1. post-perovskite calcium stannate: rigid-ion Morse (force field) volume 12.2 Å³ per atom [expt.: CaSnO3 (Pm-3m): volume 10.97 Å³/atom (diffraction)]